{"compound": "LaAgSSe", "space_group": "R-3m", "method": "r²SCAN", "calculated band-gap energy [eV]": 2.06}
{"compound": "potassium sodium gold fluoride K2NaAuF6", "space_group": "No. 225", "method": "SCAN", "remark": "doubtful: a missing or small moment may come from starting with too little spin, or none", "DOS within ~0.2 eV of EF [states/eV per atom]": 0.917}
{"compound": "rhombohedral LaFeO3", "space_group": "R-3c", "system": "-1% uniaxial strain along [0001]", "method": "r2SCAN+rVV10", "remark": "doubtful: the average over energy may be far from the value at the Fermi level itself, and can even change the other way", "DOS within ~0.2 eV of EF [states/eV per atom]": 0.237}
{"compound": "Ta5Ru3", "space_group": "P4/mmm", "method": "GGA-PBEsol", "mean atomic volume [A^3/atom]": 16.0}
{"compound": "lithium gold telluride LiAuTe", "space_group": "No. 186", "method": "PET-MAD-S 1.6 (machine-learned potential)", "ΔEf [eV per atom]": -0.57}
{"compound": "Ga2AlPBi2", "space_group": "No. 119", "method": "OFR2", "mean atomic volume [A^3/atom]": 27.3}
{"compound": "w-BN", "space_group": "No. 186", "system": "+0.5% biaxial strain in the (11-20) plane", "method": "r2SCAN+D3(BJ)", "energy difference ΔE with respect to the unstrained lattice [meV atom⁻¹]": 0.858, "average in-plane stress (tensile positive) [GPa]": 5.255}
{"compound": "stannite SnCdCu2S4", "space_group": "No. 121", "system": "at 3 GPa", "method": "r²SCAN", "mean atomic volume [A^3/atom]": 20.4}
{"compound": "Au5Cu", "space_group": "P-3m1", "method": "HSE", "mean atomic volume [A^3/atom]": 16.8}
{"compound": "tungsten sulfide WS", "space_group": "No. 187", "method": "GGA-PBEsol", "ΔEf [eV per atom]": 0.02}
{"compound": "Cs2H6GeO6", "space_group": "No. 148", "method": "SevenNet-l3i5 (machine-learned potential)", "remark": "doubtful: it relaxed to a cell whose proportions differ from the given one's by over 8%", "lowest Γ-point phonon frequency excluding acoustic modes (imaginary reported as negative) [1/cm]": 51.48}
{"compound": "LiAgAl2", "space_group": "P4/mmm", "method": "PET-OMat-S (machine-learned potential)", "ΔEf [eV per atom]": -0.09}
{"compound": "Cd3ZnSe3Te", "space_group": "Pm", "system": "-2.4% biaxial strain in the (010) plane", "method": "HSE", "calculated band-gap energy [eV]": 1.65}
{"compound": "Al5GaP5As", "space_group": "No. 8", "method": "PET-OMat-S (machine-learned potential)", "lowest Γ-point phonon frequency excluding acoustic modes (imaginary reported as negative) [1/cm]": 80.35}
{"compound": "Pb2HfGeO8", "space_group": "No. 71", "system": "on the lattice of HfSn2GeO8", "method": "DFT-LDA", "calculated lowest direct band-gap energy E_dir [eV]": 0.840}
{"compound": "Cu2Ga2Se3Te", "space_group": "C2", "method": "GGA-PBEsol", "remark": "doubtful: the gap is so narrow that the bands may be crossed or inverted", "calculated band-gap energy [eV]": 0.14}
{"compound": "SnAuAgLi2S4", "space_group": "No. 23", "method": "DFT-LDA", "remark": "doubtful", "directional harmonic mean hole mass ⟨1/mh*⟩⁻¹ [mₑ]": 0.401}
{"compound": "barium oxide BaO", "space_group": "No. 194", "method": "r²SCAN", "stiffness matrix element C33 [GPa]": 111.8, "stiffness matrix element C44 [GPa]": 27.12, "Poisson's ratio νH in the Hill approximation": 0.391, "experimental value": "BaO (Fm-3m): Poisson's ratio 0.297 (isotropic average of measured elastic constants)"}
{"compound": "Nb4W3Mo2", "space_group": "P-3m1", "method": "r²SCAN", "lowest Γ-point phonon frequency excluding acoustic modes (imaginary reported as negative) [1/cm]": 109.5}
{"compound": "Fe-Cu-In compound FeCu4In", "space_group": "No. 216", "method": "PET-OMat-S (machine-learned potential)", "remark": "not the ground state", "lowest Γ-point phonon frequency excluding acoustic modes (imaginary reported as negative) [1/cm]": 40.63}
{"compound": "Au3Hg2", "space_group": "I4/mmm", "method": "mBEEF", "remark": "doubtful", "DOS within ~0.2 eV of EF [states/eV per atom]": 0.314}
{"compound": "gallium boride GaB2", "space_group": "No. 191", "system": "on the lattice of AlB2", "method": "HSE", "DOS within ~0.2 eV of EF [states/eV per atom]": 0.112}
{"compound": "Cu2MgSiS4", "space_group": "No. 121", "method": "HSE", "remark": "doubtful: it includes the strain energy of another functional's geometry", "ΔEf [eV per atom]": -0.84}
{"compound": "Al2AgCuS2Se2", "space_group": "No. 1", "method": "GGA-PBEsol", "remark": "without LO-TO splitting", "maximum zone-center phonon frequency (no LO-TO splitting) [1/cm]": 428}
{"compound": "SrTaN2", "space_group": "R-3m", "method": "HSE", "calculated band-gap energy [eV]": 0.00}
{"compound": "yttrium aluminum indium nitride YAlIn2N4", "space_group": "No. 111", "method": "GGA-PBEsol", "ΔEf [eV per atom]": -0.66}
{"compound": "Pt-Sn compound PtSn2", "space_group": "No. 58", "method": "PET-OMAD-S (machine-learned potential)", "mean atomic volume [A^3/atom]": 22.6, "experimental value": "PtSn2 (Fm-3m): volume 22.19 Å³/atom (diffraction)"}
{"compound": "Al-Hf-Pd compound AlHfPd2", "space_group": "No. 123", "system": "on the lattice of MgHfPd2", "method": "GGA-PBEsol", "(ρλ)_ab [10⁻¹⁶ Ω m²]": 8.749, "(ρλ)_c [10⁻¹⁶ Ω m²]": 8.927}
{"compound": "Y-Zn-In compound Y2ZnIn", "space_group": "No. 225", "system": "+1.5% biaxial strain in the (110) plane, other dimensions held", "method": "GGA-PBEsol", "lowest Γ-point phonon frequency excluding acoustic modes (imaginary reported as negative) [1/cm]": 98.31}
{"compound": "Os-Ga-Tl compound OsGaTl", "space_group": "No. 107", "method": "GGA-PBEsol", "θD^el [K]": 251.0}
{"compound": "Pt3TiZr2GeSi2", "space_group": "No. 44", "method": "PET-OMat-S (machine-learned potential)", "mean atomic volume [A^3/atom]": 18.7}
{"compound": "GeH3Cl", "space_group": "No. 36", "system": "at 4.5 GPa", "method": "HSE06+D3", "mean atomic volume [A^3/atom]": 12.7}